Within PBE0@PBE, an ultrathin sheet of orthorhombic GeSe (2L) is found to have a calculated minimum direct band gap of 1.938 eV. When GeSe (Pnma) is measured, the smallest direct gap is 1.52 eV (nanostructure, 4 layers, diffuse reflectance).

a (110)-oriented zinc blende AlP surface (No. 216) (9.7 Å thick) was studied in HSEsol, where its calculated minimum direct band gap equals 1.977 eV. Experimentally, bulk AlP (F-43m) has a smallest direct gap of 3.6 eV (298 K).

a (101)-oriented NaMgAs surface (No. 129) (11.2 Å thick) was studied in rev-vdW-DF2, where its calculated minimum direct band gap equals 0.433 eV.

The (111) surface of antifluorite Li2S (Fm-3m) (6.6 Å film) was studied in TPSS, where its calculated minimum direct band gap equals 3.749 eV.